Simulation summary

## (105) tetragonal molybdenum monoboride surface
r2SCAN results
vacuum work function: 4.95 eV

## Sc3Pt (P63/mmc), (20-21) surface
r2SCAN results
surface energy: 1.15 J m⁻²

## TaIn2La3Sr2O12 (P-1)
r2SCAN results
ion-clamped dielectric constant (r²SCAN): 4.28

## (111) GaPd6O8 surface (Fm-3m), slab: large
the study of adsorption in BEEF-vdW (on RPBE's structures) results
σ(E_ads) of OH from the BEEF-vdW ensemble: 0.16 eV
σ(E_ads) of OOH from the BEEF-vdW ensemble: 0.41 eV
BEEF-vdW error estimate for the adsorption energy of OH relative to that of OOH: 0.26 eV

## Li2BeGeS4 (I-4)
r2SCAN results
formation enthalpy: -1.09 eV/atom

## GaInOs (Fdd2)
r2SCAN+rVV10 results
volume: 16.1 Å³/atom

## double perovskite MoMnSr2O6 (P2_1/c)
r2SCAN+U results
net spin moment: 0.00 μB per atom

## Hg4Ra5As2 (P-3m1)
r2SCAN+D4 results
density ρ: 7.36 g/cm³
E_hull (compound itself excluded from the hull): 63 meV/atom
electronic density of states at the Fermi level N(EF): 0.42 per eV per atom

## half-Heusler IrNbGe
HSE06 results
calculated direct band gap: 1.95 eV
calculated band gap including spin-orbit coupling: 1.26 eV
density ρ: 11.21 g/cm³
E_hull (compound itself excluded from the hull): -190 meV/atom

## Zr32N43 (C2/m)
r2SCAN results
volume: 13.6 Å³/atom

## Al2Ge5O13 (P-1)
r2SCAN+rVV10 results
shear elastic modulus: 145 GPa
E-modulus: 362 GPa

## cadmium tin arsenide (CdSnAs2) (Pbam)
r2SCAN+rVV10 results
shear elastic modulus: 20 GPa
E-modulus: 54 GPa
experiment: CdSnAs2 (I-42d): Young's modulus 75 GPa

## SnTaLu2C2 (P6_3/mmc)
r2SCAN results
bulk modulus K: 141 GPa

## Cd13PbLi2Se16 (I-42m)
r2SCAN results
density ρ: 5.36 g/cm³
E_hull (compound itself excluded from the hull): 39 meV/atom
atomization energy per atom: 2.64 eV/atom

## (111) Al2ZnZr surface (P4/mmm)
r2SCAN results
vacuum work function: 4.44 eV

## Nb38TaO40 (P1)
r2SCAN results
shear elastic modulus: 148 GPa
E-modulus: 373 GPa

## Cs2Cu3O4 (R-3m)
r2SCAN+U+rVV10 results
volume: 17.7 Å³/atom

## Al5Ir8MgCs2Ge2 (I4/mmm)
r2SCAN+rVV10 results
volume: 17.9 Å³/atom

## orthorhombic ruthenium sesquisilicide
r2SCAN+rVV10 results
volume: 13.7 Å³/atom
experiment: volume 13.45 Å³/atom (diffraction)

## PdCu5Se4 (P-4)
r2SCAN results
density ρ: 6.99 g/cm³
E_hull (compound itself excluded from the hull): 11 meV/atom
atomization energy per atom: 3.58 eV/atom
electronic density of states at the Fermi level N(EF): 0.70 per eV per atom

## WFe5Sr9O21 (C2/m)
r2SCAN+U results
volume: 12.9 Å³/atom

## Be2SiO4 (R-3)
r2SCAN results
formation enthalpy: -3.01 eV/atom
experiment: formation enthalpy -2149.3 kJ/mol (phenacite, 298 K)

## (110) β-lutetium pyrosilicate surface
r2SCAN results
surface energy: 1.16 J m⁻²

## tolbachite (copper(II) chloride)
HSE06+D3 results
formation enthalpy: -0.73 eV/atom
experiment: formation enthalpy -220.1 kJ/mol (298 K)

## MgZrAs2 (P-3m1), (01-12) surface
r2SCAN results
surface energy: 0.85 J m⁻²

## (011) orthorhombic triiron boride surface (Pnma)
r2SCAN results
surface energy: 2.60 J m⁻²

## TaWTe4 (Pmn21)
r2SCAN+rVV10 results
density ρ: 9.28 g/cm³
E_hull (compound itself excluded from the hull): 9 meV/atom
atomization energy per atom: 4.72 eV/atom
electronic density of states at the Fermi level N(EF): 0.38 per eV per atom

## MgTlLiNaSbSe4 (R3m)
r2SCAN results
bulk modulus K: 36 GPa

## Ag2BaGeS4 (I222)
r2SCAN+rVV10 results
formation enthalpy: -0.94 eV/atom

## MoPt2P7F24 (R3m)
r2SCAN+rVV10 results
remark: the magnetic order is undecided
largest local moment: 1.14 Bohr magnetons
saturation magnetic polarisation Js: 0.07 T

## Al5Ga4In3As12 (I-4)
r2SCAN results
formation enthalpy: -0.50 eV/atom

## MoWY2O6 (P2_1/c)
r2SCAN+U results
volume: 12.4 Å³/atom